{"compound": "Hf2Zr2S5Te3", "space_group": "P1", "system": "neutral Te monovacancy (VTe) (site 3 of 3), 24-atom simulation cell", "method": "r2SCAN+rVV10+SOC", "electronic DOS in a window of about ±0.4 eV centered on the Fermi energy [states/eV per atom]": 0.274}
{"compound": "La2Hf2O5Se2", "space_group": "I4/mmm", "system": "(101) surface, 12.0 Å film", "method": "r2SCAN meta-GGA", "ionization potential (IP) [eV]": 4.10}
{"compound": "W2MoSiC4", "space_group": "P3m1", "method": "r2SCAN meta-GGA", "electronic DOS in a window of about ±0.4 eV centered on the Fermi energy [states/eV per atom]": 0.485}
{"compound": "HfV6Ge6 (10-11) surface", "space_group": "P6/mmm", "system": "3.9-Å-thick slab", "method": "DFT (PBEsol)", "E_vac − EF [eV]": 4.56}
{"compound": "Au4Cu", "space_group": "I4/mmm", "method": "PET-MAD-S 1.6 (machine-learned potential)", "V/N [A^3/atom]": 16.5}
{"compound": "strontium trisulfide", "system": "(100) surface slab, thickness ≈ 13 Å, Se substituted for the outermost S", "method": "DFT (PBEsol)", "electron affinity [eV]": 4.02}
{"compound": "Mg2Zn5Hg3S6Se4", "space_group": "C2", "method": "DFT (PBEsol)", "formation energy per atom [eV atom⁻¹]": -0.67}
{"compound": "Ag2CdSiS4", "space_group": "Pmn21", "system": "As substituting for Cd, 1 in 4", "method": "BEEF-vdW", "calculated widest band gap in the vicinity of the Fermi level [eV]": 0.459, "calculated HOMO-LUMO gap [eV]": 0.459, "experiment": "undoped Ag2CdSiS4 (Pmn21): band gap 2.56 eV (powder, diffuse reflectance)"}
{"compound": "SrCa2Al (110) surface", "space_group": "P4/mmm", "system": "5.3-Å-thick slab", "method": "HSE06 hybrid DFT", "calculated band gap [eV]": 0.00}
{"compound": "calcium metagermanate", "space_group": "I4/mcm", "method": "r2SCAN meta-GGA", "formation energy per atom [eV atom⁻¹]": -2.50, "experiment": "CaGeO3 (P-1): formation enthalpy -1280 kJ/mol, or -2.66 eV/atom (298 K, thermochemical tables)"}
{"compound": "Hf4VC5", "space_group": "I4/mmm", "method": "DFT (PBEsol)", "elastic stiffness constant C33 [GPa]": 566.4, "elastic stiffness constant C44 [GPa]": 173.2, "Poisson's ratio (Hill)": 0.200, "longitudinal sound speed in the polycrystalline material [km/s]": 6.561, "polycrystalline transverse sound velocity [km/s]": 4.018, "Debye temperature (elastic) [K]": 583.5}
{"compound": "TlInSe (100) surface", "space_group": "C2/m", "system": "5.4-Å-thick slab", "method": "DFT (PBEsol)", "calculated band gap [eV]": 0.55}
{"compound": "Ga2Al2NP3", "space_group": "Pm", "system": "Sn-on-Al substitution (SnAl) (site 1 of 4), 1 in every 8 substituted", "method": "HSE06 hybrid DFT", "substitutional energy [eV]": 2.48}
{"compound": "InAl7N8", "space_group": "Cm", "system": "neutral Al vacancy (site 3 of 5), 32-atom cell", "method": "r2SCAN meta-GGA", "total magnetic moment per cell [μ_B]": 3, "largest atomic spin magnetic moment [μ_B]": 0.616}
{"compound": "orthorhombic MgSiN2", "space_group": "Pna21", "system": "Re substituting for Mg, 25% Re", "method": "r2SCAN meta-GGA", "remark": "doubtful: two programs disagree under PBEsol", "largest atomic spin magnetic moment [μ_B]": 0.453}
{"compound": "Sr2Rh (311) surface", "space_group": "Fm-3m", "system": "10.9-Å-thick slab", "method": "r2SCAN meta-GGA", "remark": "doubtful: the cells may differ in a second way, such as a distortion that only some of them made, so their differences needn't come from the stated change", "electronic DOS in a window of about ±0.2 eV centered on the Fermi energy [states/eV per atom]": 0.631}
{"compound": "Mg2YPd5", "space_group": "I4/mmm", "system": "Sn-on-Mg substitution (SnMg), 1 in every 8 substituted", "method": "DFT (PBEsol)", "substitutional energy [eV]": -0.20}
{"compound": "ZnAl3 (010) surface", "space_group": "C2/m", "system": "8.4-Å-thick slab", "method": "DFT (PBEsol)", "calculated band gap [eV]": 0.00}
{"compound": "Sc4Ag2ZnGa", "space_group": "R-3m", "method": "SOGGA", "remark": "doubtful: it includes the strain energy of another functional's geometry", "formation energy per atom [eV atom⁻¹]": -0.39}
{"compound": "Nb2Pt9Al", "space_group": "P4/mmm", "system": "neutral Pt monovacancy (VPt) (site 3 of 4), 24-atom simulation cell", "method": "r2SCAN meta-GGA", "remark": "doubtful: the average over energy may be far from the value at the Fermi level itself, and can even change the other way", "electronic DOS in a window of about ±0.4 eV centered on the Fermi energy [states/eV per atom]": 0.616}
{"compound": "BeGeN2", "space_group": "Pna21", "system": "(010) surface, 5.9 Å film", "method": "SevenNet-l3i5 (machine-learned potential)", "E_surf [J m-2]": 1.91}
{"compound": "In3GaN4", "space_group": "R-3m", "method": "PET-MAD-S 1.6 (machine-learned potential)", "V/N [A^3/atom]": 11.8}
{"compound": "K2SBr3Cl3", "space_group": "Fmm2", "method": "PET-MAD-S 1.6+D3(BJ) (machine-learned potential)", "V/N [A^3/atom]": 27.2}
{"compound": "Al7P3As3Sb", "space_group": "Imm2", "system": "neutral As vacancy (site 3 of 3), 28-atom cell", "method": "HSE06 hybrid DFT", "remark": "doubtful", "total magnetic moment per cell [μ_B]": 0.000, "largest atomic spin magnetic moment [μ_B]": 0.000}
{"compound": "Hf2Zr3Rh3 (100) surface", "space_group": "Immm", "system": "8.5-Å-thick slab", "method": "r2SCAN meta-GGA", "E_surf [J m-2]": 2.11}
{"compound": "C15 YbPt2", "method": "DFT-LDA", "electronic DOS in a window of about ±0.4 eV centered on the Fermi energy [states/eV per atom]": 3.924}
{"compound": "TaNi2S3", "space_group": "P21/m", "system": "2D form, 1L", "method": "rev-vdW-DF2", "formation energy per atom [eV atom⁻¹]": -0.68}
{"compound": "TaSn3S6Se2", "space_group": "Pm", "system": "2D form, 1L", "method": "r2SCAN meta-GGA", "electronic DOS in a window of about ±0.2 eV centered on the Fermi energy [states/eV per atom]": 0.144}
{"compound": "WAlN2", "space_group": "P3m1", "method": "DFT (PBEsol)", "electronic DOS in a window of about ±0.4 eV centered on the Fermi energy [states/eV per atom]": 0.249}
{"compound": "TaMo", "space_group": "C2/m", "system": "(100) surface, 11.9 Å film", "method": "r2SCAN+SOC", "remark": "doubtful", "electronic DOS in a window of about ±0.2 eV centered on the Fermi energy [states/eV per atom]": 0.705}
{"compound": "Bi4As2S3", "space_group": "P-3m1", "system": "neutral As-on-S antisite (AsS) (6-fold site), vs. pure elements, 36 atoms/cell", "method": "SevenNet-l3i5+D3(BJ) (machine-learned potential)", "E_f [eV]": 0.86}
{"compound": "YScPd4Sn2", "space_group": "R-3m", "method": "PET-OMAD-S (machine-learned potential)", "remark": "without LO-TO splitting", "ω_max(Γ) [cm-1]": 230}